With MACE-MPA-0 (machine-learned potential), we obtain for perovskite-type GdRh3B (ε_[001] = -2.4%, uniaxial) a cell volume per atom of 15 Å^3/atom. Experiment gives unstrained GdRh3B (Pm-3m) a volume of 14.64 Å³/atom (diffraction).
Calculations on Ir2 Nb1 (P6422) (4.5 GPa) with MACE-MPA-0 (machine-learned potential) yield a cell volume per atom of 16 Å^3/atom.